First-principles data

Formula	Theory	Result	lab value
L10 NiFe	optB88-vdW	density of states N(E) averaged over approximately E_F ± 0.2 eV 0.642 states/eV per atom; average v_F 4.353 10⁵ m/s; degree of spin polarisation around E_F -29.11 %; max. atomic spin moment m_s 2.500 μ_B	NiFe (alloy, Fm-3m): ordered moment 2.6 μB (for Fe, neutron diffuse scattering)
CaF2-type PtAl2	PBEsol	density of states N(E) averaged over approximately E_F ± 0.2 eV 0.392 states/eV per atom; average v_F 9.978 10⁵ m/s	-